Computed values

With DFT (r2SCAN), we obtain for F7 Rb1 Tl2 (I4/mmm, tetragonal) a net moment of 0.00 μB per atom. With DFT (r2SCAN), we obtain for F6 Mo1 Sc1 (P-6, hexagonal) a net moment of 0.00 μB per atom. With DFT (r2SCAN), we obtain for Au6 K1 Rb2 (P4/mmm, tetragonal) a net moment of 0.00 μB per atom. With r²SCAN+rVV10, we obtain for Hf1 O4 Th1 (I41/a, tetragonal) a net moment of 0.00 μB per atom. Calculations on Ni(OH)2 (P-3m1) with DFT (PBE) yield a net moment of 0.00 μB per atom. With DFT (r2SCAN), we obtain for La2MgSb4 (P4/nmm) a net moment of 0.00 μB per atom. With r²SCANh, we obtain for NaLiAl2S4 (Pc) a net moment of 0.00 μB per atom. Calculations on Cs3 Cu1 O3 (C2/m, monoclinic) with r²SCAN+rVV10 (remark: the magnetic order is undecided) yield a net moment of 0.29 μB per atom. Calculations on Hf2 Zn3 Zr2 (I4/mmm, tetragonal) with DFT (r2SCAN) yield a net moment of 0.00 μB per atom. With DFT (r2SCAN), we obtain for Au1 La4 Li1 O8 (Cmmm, orthorhombic) a net moment of 0.00 μB per atom. With r²SCAN+rVV10, we obtain for Ba1 S3 U1 (Pnma, orthorhombic) (remark: the magnetic order is undecided) a net moment of 0.40 μB per atom. With r²SCAN+U, we obtain for K2VO3 (Cmcm) (remark: the magnetic order is undecided) a net moment of 0.17 μB per atom. With r²SCAN+U, we obtain for F7 K1 Mn1 Zr1 (Cmcm, orthorhombic) (remark: the magnetic order is undecided) a net moment of 0.50 μB per atom. Calculations on PaPt2Sn2 (P21/m) with DFT (r2SCAN) yield a net moment of 0.00 μB per atom. Calculations on Ca2 O6 Sr1 W1 (P21, monoclinic) with DFT (r2SCAN) yield a net moment of 0.00 μB per atom. With DFT (PBE), we obtain for Ag1 S4 (C2/c, monoclinic) a net moment of 0.00 μB per atom. Calculations on Br2 Fr1 Ra2 Sb1 (P-3m1, trigonal) with r²SCAN+rVV10 yield a net moment of 0.00 μB per atom. Calculations on Fe1 Mg2 O6 Ru1 (R3, rhombohedral) with r²SCAN+U yield a net moment of 0.20 μB per atom. Calculations on F6 Pb1 Pt1 (R-3m, rhombohedral) with hybrid DFT (HSE06) yield a net moment of 0.00 μB per atom. Calculations on Cr1 La2 O8 Tc1 (P-1, triclinic) with PBE+U yield a net moment of 0.00 μB per atom. With DFT (r2SCAN), we obtain for Cd1 Cl2 O1 Pb1 (Pnma, orthorhombic) a net moment of 0.00 μB per atom. Calculations on Gd1 Pd3 (Pm-3m, cubic) with DFT (PBE) yield a net moment of 0.00 μB per atom. Measurements on Gd1 Pd3 (Pm-3m) find a saturation moment per atom of 1.75 μB (cubic AuCu3 type, 1.8 K, isothermal magnetisation). With DFT (r2SCAN), we obtain for B1 Ge3 Mo2 Zr3 (P63/mcm, hexagonal) a net moment of 0.00 μB per atom. With r²SCAN+rVV10, we obtain for Al1 Lu1 Se3 (Pnma, orthorhombic) a net moment of 0.00 μB per atom. Calculations on Mg1 N1 Ti3 (Pm-3m, cubic) with DFT (PBE) yield a net moment of 0.00 μB per atom. Calculations on Ca2PtO4 (Pbam) with DFT (PBE) yield a net moment of 0.00 μB per atom. Calculations on B4 Ta1 Zr1 (P6/mmm, hexagonal) with DFT (r2SCAN) yield a net moment of 0.00 μB per atom. With r²SCAN+rVV10, we obtain for Br3 Li1 Sr1 (Pnma, orthorhombic) a net moment of 0.00 μB per atom. Calculations on UOTe (P4/nmm) with r²SCAN+rVV10 yield a net moment of 0.68 μB per atom. Calculations on F7 Li7 O4 V2 (C2, monoclinic) with r²SCAN+U (remark: the magnetic order is undecided) yield a net moment of 0.10 μB per atom. With DFT (r2SCAN), we obtain for Li3BN2 (P-3m1) a net moment of 0.00 μB per atom. With r²SCAN+rVV10, we obtain for Ba1 La2 S4 (I-42d, tetragonal) a net moment of 0.00 μB per atom.